DFT results

AuCu3As2 (P-4m2, No. 115)
functional: LDA
cell volume per atom: 15 Å^3/atom

W (Fm-3m)
functional: r2SCAN
cell volume per atom: 16 Å^3/atom
measured: W (Im-3m): volume 15.85 Å³/atom (diffraction)

Mo2SSe3 (Imm2), -1% biaxial strain in the (010) plane
functional: r2SCAN+D3(BJ)
cell volume per atom: 20 Å^3/atom

ordered Ca3AsCl1.5Br1.5 (P4mm, No. 99)
functional: PBEsol
cell volume per atom: 28 Å^3/atom

MgZnSi (P-6m2, No. 187)
functional: PET-MAD-S 1.6 (machine-learned potential)
remark: doubtful: it relaxed to a cell whose proportions differ from the given one's by over 8%
cell volume per atom: 18 Å^3/atom

Ba2SbNbSe6 (P-3m1)
functional: PBEsol
cell volume per atom: 29 Å^3/atom

HfWTi2O8 (Cm, No. 8)
functional: r2SCAN
cell volume per atom: 13 Å^3/atom

TaAlCSi (R3m)
functional: PBE
cell volume per atom: 13 Å^3/atom